NbTa2 (Fd-3m)
functional: SCAN
electronic DOS in a window of about ±0.2 eV centered on the Fermi energy: 1.153 states/eV per atom

CaNbP (#129), at the lattice parameters of CaZrP
functional: WC
electronic DOS in a window of about ±0.2 eV centered on the Fermi energy: 0.926 states/eV per atom

Ir3PtCu4 (P4/mmm)
functional: HSE06
electronic DOS in a window of about ±0.2 eV centered on the Fermi energy: 0.969 states/eV per atom

NiAl4 (#166)
functional: r²SCAN
electronic DOS in a window of about ±0.2 eV centered on the Fermi energy: 0.353 states/eV per atom

InAsSnS (#160)
functional: OFR2
electronic DOS in a window of about ±0.2 eV centered on the Fermi energy: 0.147 states/eV per atom

Ba2CoZnN (#123)
functional: GGA-PBEsol
electronic DOS in a window of about ±0.2 eV centered on the Fermi energy: 0.522 states/eV per atom
modulus of rigidity (Hill average): 30.30 GPa
aggregate Young's modulus Y (VRH): 77.89 GPa
elastic stiffness c11: 104.0 GPa
elastic stiffness c12: 22.22 GPa
elastic stiffness c13: 21.23 GPa

Sc3Mo (#71)
functional: HSE06
electronic DOS in a window of about ±0.2 eV centered on the Fermi energy: 0.734 states/eV per atom
average Fermi velocity: 2.702 10⁵ m/s

CsCl-type cobalt monosilicide
functional: r²SCAN
remark: doubtful: the average over energy may be far from the value at the Fermi level itself, and can even change the other way
electronic DOS in a window of about ±0.2 eV centered on the Fermi energy: 0.473 states/eV per atom
average Fermi velocity: 2.730 10⁵ m/s
spin polarization near the Fermi level: -63.82 %

TaHfVN3 (#174)
functional: HSE06
electronic DOS in a window of about ±0.2 eV centered on the Fermi energy: 0.224 states/eV per atom

BaPdSiGe2 (#107), biaxial ε∥ = +3%, (100) plane
functional: GGA-PBEsol
electronic DOS in a window of about ±0.2 eV centered on the Fermi energy: 0.369 states/eV per atom
E(ε) − E(0): 14.14 meV per atom
average in-plane stress (tensile positive): 3.446 GPa

ZrTa2C2 (#71)
functional: HSE06
electronic DOS in a window of about ±0.2 eV centered on the Fermi energy: 0.252 states/eV per atom

HfRu2P2 (#139)
functional: LDA
electronic DOS in a window of about ±0.2 eV centered on the Fermi energy: 0.333 states/eV per atom

PdAg5 (#65), biaxial ε∥ = +1.6%, (100) plane
functional: optB88-vdW
electronic DOS in a window of about ±0.2 eV centered on the Fermi energy: 0.267 states/eV per atom

MoRu2Ni (#187)
functional: HSEsol
electronic DOS in a window of about ±0.2 eV centered on the Fermi energy: 0.899 states/eV per atom
average Fermi velocity: 3.942 10⁵ m/s
modulus of rigidity (Hill average): 122.6 GPa
aggregate Young's modulus Y (VRH): 324.1 GPa
elastic stiffness c11: 465.9 GPa
elastic stiffness c12: 218.6 GPa

RuZn2Al6 (#189)
functional: TM
electronic DOS in a window of about ±0.2 eV centered on the Fermi energy: 0.369 states/eV per atom

PtRhB2 (#119), under 4.5 GPa pressure
functional: OFR2
electronic DOS in a window of about ±0.2 eV centered on the Fermi energy: 0.474 states/eV per atom
average Fermi velocity: 4.799 10⁵ m/s

Ti2V2CN3 (#44)
functional: GGA-PBEsol
electronic DOS in a window of about ±0.2 eV centered on the Fermi energy: 0.564 states/eV per atom
modulus of rigidity (Hill average): 196.0 GPa
aggregate Young's modulus Y (VRH): 485.5 GPa
polycrystalline Poisson's ratio ν (Hill average): 0.239
polycrystalline longitudinal elastic wave velocity vl: 9.905 km s⁻¹
polycrystalline shear wave velocity: 5.802 km s⁻¹

ZnGa3Ge4 (#44)
functional: HSE06
electronic DOS in a window of about ±0.2 eV centered on the Fermi energy: 0.305 states/eV per atom

CaZrIr2 (P4/mmm)
functional: HSE12
remark: doubtful
electronic DOS in a window of about ±0.2 eV centered on the Fermi energy: 0.281 states/eV per atom
average Fermi velocity: 6.959 10⁵ m/s

L12 CoPt3, (001) in-plane biaxial strain of +3%, no out-of-plane cell relaxation
functional: GGA-PBEsol
electronic DOS in a window of about ±0.2 eV centered on the Fermi energy: 1.490 states/eV per atom
average Fermi velocity: 2.929 10⁵ m/s
spin polarization near the Fermi level: -43.41 %
highest spin moment of any atom: 2.053 μB
E(ε) − E(0): 41.63 meV per atom
average in-plane stress (tensile positive): 14.55 GPa
experiment: unstrained CoPt3 (Pm-3m): ordered moment 1.64 μB (for Co, polarized neutron diffraction)

ZrAgAu4 (#216)
functional: HSE06
electronic DOS in a window of about ±0.2 eV centered on the Fermi energy: 0.518 states/eV per atom

Ta2Nb4C3 (P-3m1)
functional: LDA (VWN)
electronic DOS in a window of about ±0.2 eV centered on the Fermi energy: 0.331 states/eV per atom

Fe5Ni (#123), +3% strain applied along the [001] axis
functional: LDA+SOC
remark: not the ground state
electronic DOS in a window of about ±0.2 eV centered on the Fermi energy: 0.977 states/eV per atom
highest spin moment of any atom: 2.353 μB
highest atom-resolved orbital moment mL in absolute value: 0.060 μB

BaAuCdGe2 (#119)
functional: LAK
electronic DOS in a window of about ±0.2 eV centered on the Fermi energy: 0.266 states/eV per atom